Task: estimate the r2SCAN result for In4AuSbAs4 [Imm2].
Answer: ΔH_f -0.21 eV atom⁻¹

Q: What does HSE06 give for NbNi4Ga [C2/m, no. 12] (+2% biaxial strain in the (010) plane, other dimensions held) (remark: doubtful: it relaxed to a cell whose proportions differ from the given one's by over 8%)?
A: The theoretical bandgap energy is 0.00 eV.

Task: estimate the HSE06 result for Mn2NiPt9 [P-3m1, no. 164] (remark: doubtful).
Answer: atomic volume 14.9 Å3/atom

In experiments on unstrained NaF (Fm-3m), the volume is 12.44 Å³/atom (303 K, diffraction).
Task: estimate the PBEsol result for rock-salt NaF [Fm-3m] (-3% biaxial strain in the (111) plane).
Answer: atomic volume 11.9 Å3/atom

Q: What does SG4 give for La3O4Br [P4/mmm, no. 123] (remark: without LO-TO splitting)?
A: The highest-frequency Γ mode without LO–TO splitting is 516 cm-1.

Q: What does HSE06 give for AgCuAsO4 [I-4] (remark: doubtful: it relaxed to a cell whose proportions differ from the given one's by over 8%)?
A: The theoretical bandgap energy is 2.76 eV.

Task: estimate the SCAN result for GaIn3As2BiSb [Cm, no. 8] (remark: doubtful: it includes the strain energy of another functional's geometry).
Answer: ΔH_f -0.20 eV atom⁻¹

Q: What does HSE06 give for RhPtNi2Ge2 [P4mm, no. 99]?
A: The DOS within ~0.2 eV of E_F is 0.290 states/eV per atom.

Q: What does r2SCAN give for YCu3Ga2 [Cmmm, no. 65] (on the lattice of YCu3Al2)?
A: The theoretical bandgap energy is 0.00 eV.

Q: What does HSE06 give for AgBS2 [I-42d, no. 122]?
A: The crystallographic density D_x is 4.708 g/cc, the mean nearest-neighbor separation is 2.099 Å, the unit-cell edge length a is 5.492 Å, the unit-cell edge length c is 8.548 Å and the mean separation ⟨d⟩ between silver and its 4 closest neighbors is 2.557 Å.

Task: estimate the TPSS result for NbPd [P4/mmm, no. 123].
Answer: DOS within ~0.2 eV of E_F 0.776 states/eV per atom and average band velocity magnitude at E_F 5.299 10⁵ m/s

Task: estimate the r2SCAN result for RhPtGe [F-43m, no. 216].
Answer: lowest zone-center optical phonon frequency (negative if imaginary) 185.2 cm-1